## PbGeSiN₄ [Pm, monoclinic]
MACE-MPA-0 (machine-learned potential) results
cell volume per atom: 14 Å^3/atom

## TiBi [Fm-3m]
PBEsol results
cell volume per atom: 23 Å^3/atom

## cubic perovskite YAlO₃, at p = 5 GPa
LDA results
cell volume per atom: 10 Å^3/atom
lab value: YAlO3 (P63/mmc) at ambient pressure: volume 12.34 Å³/atom (diffraction)

## LiFeO₂ [P6₃mc, hexagonal], +1.5% biaxial strain parallel to (0001)
MACE-MPA-0 (machine-learned potential) results
remark: not the ground state
cell volume per atom: 10 Å^3/atom

## Cd2SeTe [R-3m]
LDA results
cell volume per atom: 24 Å^3/atom

## GaS [R3̄m, rhombohedral]
vdW-DF-cx results
cell volume per atom: 21 Å^3/atom
lab value: GaS (P63/mmc): volume 21.57 Å³/atom (diffraction)

## ordered Ge₀.₂₅Si₀.₇₅ [P3m1, trigonal]
LDA results
cell volume per atom: 20 Å^3/atom

## CrP [P63/mmc]
LDA results
cell volume per atom: 12 Å^3/atom
lab value: CrP (Pnma): volume 12.47 Å³/atom (diffraction)

## Ti₂Ni [Fd3̄m, cubic], uniaxial strain ∥ [001]: -2.4%
PET-MAD-S 1.6 (machine-learned potential) results
cell volume per atom: 15 Å^3/atom
lab value: unstrained Ti2Ni (Fd-3m): volume 14.94 Å³/atom (diffraction)

## Co₂AgAl [P6̄m2, hexagonal]
WC results
cell volume per atom: 13 Å^3/atom

## Ga2SbAs [P-4m2]
PET-OMat-S (machine-learned potential) results
cell volume per atom: 27 Å^3/atom

## MnCo3 [P4/mmm]
PBE results
cell volume per atom: 11 Å^3/atom